Crystal  Symmetry  System  Functional  Remark  Result  measured
Sr3V2Se7  I4/mmm  -  PBEsol+DMFT  -  largest lasting moment of a d shell in the paramagnet 1.190 μB; largest instantaneous moment of a d shell 2.073 μB; mass enhancement of the quasiparticles 2.132  -
MgFeIr2  Fm-3m  -  r²SCAN  -  bulk modulus 208 GPa  -
HfZrCo₂Cu₂Zn₂  P-4m2  -  GGA-PBEsol  -  magnetic moment 0.07 μB per atom  -
Fe₆PdPt₃Ni₄  P1  -  GGA-PBEsol  -  density of states within about 0.4 eV of the Fermi level 1.036 states/eV per atom; spin polarisation near the Fermi level -38.78 %; largest spin moment on one atom 2.813 μB  -
Co₄Ni₅  I4/mmm  -  r²SCAN  -  magnetic moment 1.20 μB per atom  -
TiZr₃S₆Se₂  R-3m  -  HSE  -  calculated smallest direct gap 0.555 eV  -
L10 NiPt  P4/mmm  +2.4% biaxial strain in the (100) plane, other dimensions held  HSE  -  magnetic moment 0.76 μB per atom  unstrained NiPt (disordered, Fm-3m): saturation moment per atom 0.25 μB (disordered, vibrating sample magnetometer)
HfTiRh₆  P4/mmm  -1.2% isotropic strain within the (001) plane  PET-MAD-S 1.6 (machine-learned potential)  -  energy relative to the unstrained cell 4.421 meV/atom; mean in-plane stress, positive in tension -4.141 GPa  -
Cu₄ZnCdSi₂S₄Se₄  P1  +1% [010] uniaxial strain, lateral dimensions fixed  r²SCAN  -  calculated smallest direct gap 1.093 eV  -
Ca₂IrInO₆  C2/m  fixed Sr₂IrInO₆ cell  GGA-PBEsol  doubtful  spin polarisation near the Fermi level -74.23 %  -
Sc6SnGeS4  C2/m  -  HSE  -  density of states within about 0.4 eV of the Fermi level 0.403 states/eV per atom  -
BaRu2SbP  I4mm  on the lattice of BaRu2AsP  GGA-PBEsol  -  elastic constant C33 93.83 GPa; elastic constant C44 57.64 GPa; Poisson's ratio (Hill average) 0.300; longitudinal speed of sound in a polycrystal 4.613 km/s; transverse speed of sound in a polycrystal 2.468 km/s; elastic Debye temperature 302.6 K  -
Ca₂Au₂Cd₃  C2/m  fixed Ca₂Au₂Ag₃ cell  BEEF-vdW  -  density of states within about 0.2 eV of the Fermi level 0.432 states/eV per atom  -
BWO  C2/m  uniaxial [010] strain of -4.5%  GGA-PBEsol  -  hole mass (harmonic mean over directions) 2.446 m_e; energy relative to the unstrained cell 26.64 meV/atom; uniaxial stress, positive in tension -12.18 GPa  -
CsPrCdSe₃  Cmcm  -  PET-OMat-S (machine-learned potential)  -  volume 34.9 Å³ per atom  volume 32.43 Å³/atom (153 K, diffraction)
Pd₅Ag₂Cu₂Sn₃  Imm2  uniaxial [001] strain of +2.4%  r²SCAN  -  lattice constant a 3.969 Å; lattice constant b 11.80 Å; lattice constant c 8.399 Å; density 10.39 g/cm³; mean distance to the nearest neighbour 2.715 Å; shortest distance from Ag to its first shell of neighbours 2.728 Å  -
C8H5ClN2O6  P-1  -  rVV10  -  formation energy -0.30 eV per atom  -
Sb₂CrO₂S₃  I4/mmm  magnetic moments reversed on every other (110) plane  GGA-PBEsol  -  volume 15.6 Å³ per atom  -
CrRh₄NiAl₂  P4/mmm  -  GGA-PBEsol  -  lattice constant a 4.154 Å; lattice constant c 5.998 Å; density 9.247 g/cm³; mean distance to the nearest neighbour 2.562 Å  -
Fe₄CoNi₃  P4/mmm  -  PBEsol+DMFT  -  largest lasting moment of a d shell in the paramagnet 2.068 μB; largest instantaneous moment of a d shell 2.494 μB  -
Rn  P6₃/mmc  -  r2SCAN+D3(BJ)  -  shear modulus (Hill average) 1.95 GPa; Young's modulus (Hill average) 4.87 GPa; energy relative to the fcc structure -0.01 meV/atom; Poisson's ratio (Hill average) 0.251  -
Cr₅NiTe₈  P2/m  -  OFR2  -  calculated band gap 0.00 eV  -
Co₅NiCu  I4mm  -  SevenNet-0 (machine-learned potential)  -  lowest optical phonon at the zone centre (negative if imaginary) 68.89 cm⁻¹  -
Nb₂Co₂SiGe  P-4m2  uniaxial [001] strain of -1.2%  HSE  -  calculated smallest direct gap 1.922 eV; hole mass (harmonic mean over directions) 0.581 m_e; energy relative to the unstrained cell 2.107 meV/atom; uniaxial stress, positive in tension -3.800 GPa  -